{"formula": "potassium nickel hydride K₂NiH₄", "sg": "I4/mmm", "case": "+0.75% [001]/[100] shear strain", "xc": "SCAN+rVV10", "computed direct band gap [eV]": 1.668}
{"formula": "tetragonal YOCl", "sg": "P4/nmm", "xc": "sX-LDA", "computed direct band gap [eV]": 6.050}
{"formula": "Ga₂Al₄Sb₃As₃", "sg": "P3m1", "xc": "HSEsol", "computed direct band gap [eV]": 0.886}
{"formula": "Ba₂SnSeS₆", "sg": "Pmn2₁", "xc": "M05-2X", "computed direct band gap [eV]": 3.814}
{"formula": "Be₂Si₂P₃Sb", "sg": "C2", "case": "in the unit cell of Be₂Si₂P₃As", "xc": "HSE06", "computed direct band gap [eV]": 1.302}
{"formula": "Cd₃Zn₅S₄Se₄", "sg": "P3m1", "case": "external pressure of 2 GPa", "xc": "PBEsol", "computed direct band gap [eV]": 0.751}
{"formula": "Ca4Mg4Si3Ge", "sg": "I4mm", "case": "+0.5% biaxial strain in the (001) plane", "xc": "HSE06", "computed direct band gap [eV]": 0.497, "energy relative to the unstrained structure [meV/atom]": 0.353, "half-trace of the in-plane stress tensor (compression negative) [GPa]": 0.506}
{"formula": "C4H4GaI3N2", "sg": "P-1", "case": "-2.4% biaxial strain in the (010) plane", "xc": "HSE06+D3(BJ)", "computed direct band gap [eV]": 3.277}
{"formula": "LaAlP₂O₆", "sg": "R3̄m", "case": "external pressure of 15 GPa", "xc": "HSE06", "computed direct band gap [eV]": 4.423}
{"formula": "Ag₄Zn₂SnSiO₈", "sg": "P1", "case": "-1.6% biaxial strain parallel to (100)", "xc": "evGW0@r2SCAN", "computed direct band gap [eV]": 1.611}
{"formula": "lead magnesium zinc telluride PbMgZn₂Te₄", "sg": "P3m1", "xc": "PBEsol", "computed direct band gap [eV]": 1.319}
{"formula": "barium calcium titanium oxide BaCaTi₂O₆", "sg": "P4/mmm", "xc": "GW (G₀W₀@HSE06)", "computed direct band gap [eV]": 3.670}
{"formula": "hafnium ruthenium palladium phosphide Hf₂RuPdP₂", "sg": "I4̄2d", "xc": "evGW0@PBEsol", "computed direct band gap [eV]": 0.855}
{"formula": "lead hafnium oxide PbHfO₃", "sg": "P6₃/mmc", "experiment": "PbHfO3 (perovskite, Pbam): band gap 3.4 eV (optical measurement)", "xc": "HSE06", "computed direct band gap [eV]": 4.149}
{"formula": "rock-salt LiCl", "sg": "Fm3̄m", "experiment": "band gap 9.5 eV (approximate, exciton absorption not clearly separated, optical absorption)", "xc": "GW (G₀W₀@PBE)", "computed direct band gap [eV]": 9.081}
{"formula": "C₄H₅N₃O₂", "sg": "P1", "case": "external pressure of 3 GPa", "xc": "HSE06+D3(BJ)", "computed direct band gap [eV]": 3.257}
{"formula": "Au2HfS2Se", "sg": "C2/m", "xc": "r2SCANh", "computed direct band gap [eV]": 1.081}
{"formula": "PbGe2SSe2", "sg": "P3m1", "xc": "HSE06", "computed direct band gap [eV]": 0.340}
{"formula": "ordered Cd₀.₅Mg₀.₅Se", "sg": "Pmmn", "xc": "HSE06", "computed direct band gap [eV]": 1.751, "median of the energy distribution of optical transitions [eV]": 5.332}
{"formula": "Rb₂SiSb₂", "sg": "Ibam", "case": "+0.5% biaxial strain parallel to (010)", "xc": "DD-r2SCANH", "computed direct band gap [eV]": 1.766}
{"formula": "magnesium mercury cadmium telluride Mg₂HgCdTe₄", "sg": "P3m1", "case": "in the unit cell of Mg₂HgZnTe₄", "xc": "HSE06", "computed direct band gap [eV]": 1.537, "median of the energy distribution of optical transitions [eV]": 5.525}
{"formula": "rosiaite (PbSb₂O₆)", "case": "under biaxial strain of -4.5% in the (0001) plane, other dimensions fixed", "xc": "PBE0@PBE", "computed direct band gap [eV]": 4.687}
{"formula": "ordered GaSb₀.₅P₀.₅", "sg": "Pmc2₁", "case": "in the unit cell of Ga₂AsP", "xc": "GW (G₀W₀@HSE06)", "computed direct band gap [eV]": 1.181}
{"formula": "barium calcium oxide Ba₂CaO₃", "sg": "P3̄m1", "xc": "r2SCAN0", "computed direct band gap [eV]": 4.794}
{"formula": "ZnSeO₄", "sg": "I4₁/a", "case": "under uniaxial strain of +1.5% in the [100] direction, other dimensions fixed", "xc": "HSE06+D3(BJ)", "computed direct band gap [eV]": 4.293, "median of the energy distribution of optical transitions [eV]": 11.28}
{"formula": "C5H4N2O3S2", "sg": "P-1", "xc": "N12-SX", "computed direct band gap [eV]": 3.322}
{"formula": "potassium rhodium selenide KRhSe₂", "sg": "R3̄m", "case": "+2% [0001] uniaxial strain", "xc": "DSH", "computed direct band gap [eV]": 2.278}
{"formula": "Cs₄Ca₄AsPSb₂", "sg": "Aem2", "case": "external pressure of 1.5 GPa", "xc": "HSE06", "computed direct band gap [eV]": 2.492}
{"formula": "C₄H₁₀Se", "sg": "P1", "case": "in the unit cell of C₄H₁₀S", "xc": "MS-PBEl", "computed direct band gap [eV]": 3.872}
{"formula": "LiTlGeF6", "sg": "F-43m", "xc": "HSE06@PBE", "computed direct band gap [eV]": 5.948}
{"formula": "Pb2Cd2SnS5", "sg": "I4mm", "xc": "r2SCANh", "computed direct band gap [eV]": 1.213}
{"formula": "brookite TiO₂", "case": "+5.4% [001]/[100] shear strain", "experiment": "unstrained TiO2 (brookite, Pbca): band gap 3.0 eV", "xc": "GFN1-xTB (tight binding)", "computed direct band gap [eV]": 2.120}